Simulation summary

Crystal	Symmetry	Theory	Remark	Result	experiment
MnCoIrSn	Pmmm	DFT (PBEsol)	-	polycrystalline Poisson's ratio ν (Hill average) 0.336; aggregate compressional wave velocity VP 4.828 km/s; transverse wave speed cT in a polycrystalline solid 2.400 km/s; Debye temperature from elastic constants 331.2 K	-
vacancy-ordered double perovskite Cs2TeBr6	Fm-3m	DFT (PBEsol)	-	polycrystalline Poisson's ratio ν (Hill average) 0.265; aggregate compressional wave velocity VP 2.114 km/s; transverse wave speed cT in a polycrystalline solid 1.196 km/s; Debye temperature from elastic constants 120.2 K	-
LiTiRhGe	F-43m	DFT (PBEsol)	-	polycrystalline Poisson's ratio ν (Hill average) 0.286; aggregate compressional wave velocity VP 6.036 km/s; transverse wave speed cT in a polycrystalline solid 3.302 km/s; Debye temperature from elastic constants 462.0 K	-
BaCaAuAg	Amm2	DFT (PBEsol)	-	polycrystalline Poisson's ratio ν (Hill average) 0.310; aggregate compressional wave velocity VP 2.863 km/s; transverse wave speed cT in a polycrystalline solid 1.501 km/s; Debye temperature from elastic constants 162.4 K	-
Sr2AuCu	Amm2	DFT (PBEsol)	-	polycrystalline Poisson's ratio ν (Hill average) 0.286; aggregate compressional wave velocity VP 3.080 km/s; transverse wave speed cT in a polycrystalline solid 1.688 km/s; Debye temperature from elastic constants 185.0 K	-
ordered Ta0.5Nb0.5Co3	Fm-3m	hybrid DFT (HSE06)	-	polycrystalline Poisson's ratio ν (Hill average) 0.247; aggregate compressional wave velocity VP 6.630 km/s; transverse wave speed cT in a polycrystalline solid 3.840 km/s; Debye temperature from elastic constants 562.1 K	-
cubic cadmium monosulfide	F-43m	DFT (r2SCAN)	-	polycrystalline Poisson's ratio ν (Hill average) 0.373; aggregate compressional wave velocity VP 4.210 km/s; transverse wave speed cT in a polycrystalline solid 1.893 km/s; Debye temperature from elastic constants 216.1 K	CdS (P63mc): Poisson's ratio 0.364 (isotropic average of measured elastic constants), Debye temperature 215 K (from elastic constants, low-temperature limit, T = 0); CdS (hexagonal, class 6mm, P63mc): transverse speed of sound 1800 m/s (piezoelectrically stiffened shear mode v4D); CdS (hexagonal, point group 6mm, P63mc): longitudinal speed of sound 4500 m/s (single crystal, extensional mode)
fluorite-type mercury difluoride	-	DFT (r2SCAN)	-	polycrystalline Poisson's ratio ν (Hill average) 0.412; aggregate compressional wave velocity VP 3.813 km/s; transverse wave speed cT in a polycrystalline solid 1.477 km/s; Debye temperature from elastic constants 205.2 K	-
TiPtCuZn	I-4m2	DFT (PBEsol)	-	polycrystalline Poisson's ratio ν (Hill average) 0.406; elastic tensor component C11 265.9 GPa; elastic tensor component C12 92.66 GPa; elastic tensor component C13 172.0 GPa; elastic tensor component C33 187.5 GPa; elastic tensor component C44 86.64 GPa	-
MgSc3N	Pm-3m	DFT (r2SCAN)	-	polycrystalline Poisson's ratio ν (Hill average) 0.235; aggregate compressional wave velocity VP 7.594 km/s; transverse wave speed cT in a polycrystalline solid 4.469 km/s; Debye temperature from elastic constants 557.9 K	-
MgMnO2	P4/mmm	DFT (PBEsol)	not the ground state	polycrystalline Poisson's ratio ν (Hill average) 0.263; aggregate compressional wave velocity VP 6.983 km/s; transverse wave speed cT in a polycrystalline solid 3.961 km/s; Debye temperature from elastic constants 611.3 K	-
V3PdN	Pm-3m	DFT (r2SCAN)	-	polycrystalline Poisson's ratio ν (Hill average) 0.325; aggregate compressional wave velocity VP 7.081 km/s; transverse wave speed cT in a polycrystalline solid 3.603 km/s; Debye temperature from elastic constants 524.6 K	-
Nb2CrCu	Fm-3m	DFT (r2SCAN)	-	polycrystalline Poisson's ratio ν (Hill average) 0.402; aggregate compressional wave velocity VP 5.510 km/s; transverse wave speed cT in a polycrystalline solid 2.234 km/s; Debye temperature from elastic constants 306.1 K	-
Ba3MgO	Pm-3m	DFT (PBEsol)	-	polycrystalline Poisson's ratio ν (Hill average) 0.310; aggregate compressional wave velocity VP 3.217 km/s; transverse wave speed cT in a polycrystalline solid 1.689 km/s; Debye temperature from elastic constants 175.0 K	-
V3Mo5	Im-3m	DFT (PBEsol)	-	polycrystalline Poisson's ratio ν (Hill average) 0.333; aggregate compressional wave velocity VP 6.462 km/s; transverse wave speed cT in a polycrystalline solid 3.233 km/s; Debye temperature from elastic constants 444.3 K	-
LiMoOsAl	F-43m	hybrid DFT (HSE06)	-	polycrystalline Poisson's ratio ν (Hill average) 0.285; aggregate compressional wave velocity VP 5.994 km/s; transverse wave speed cT in a polycrystalline solid 3.285 km/s; Debye temperature from elastic constants 457.1 K	-